First-principles data

formula  symmetry  case  functional  remark  result  measured
Zr2Te3  R3m  -  r²SCAN+D4  the magnetic order is undecided  total magnetic moment per atom 0.32 μB/atom  -
LuNaSi  F-43m  -  r2SCAN  -  average sound velocity vm 2.76 km s⁻¹; highest acoustic velocity v_max over all propagation directions 4.45 km s⁻¹; min. single-crystal sound speed (all directions) 2.35 km s⁻¹; polycrystalline acoustic impedance 20.9 MRayl; minimum lattice thermal conductivity at 300 K (Cahill model) 0.56 W/m·K  -
SnRbAs  P63mc  gap: own, wavelength: 589, thickness: 500  r²SCAN with independent particles and r²SCAN's gap, at long wavelengths  -  index of refraction n(λ → ∞) at the independent-particle level 3.10; long-wavelength birefringence in the independent-particle approximation 0.326  -
Ga2Se3  C222  -  HSE06  -  volume per atom 24.9 Å³ per atom  Ga2Se3 (Cc): volume 24.56 Å³/atom (diffraction)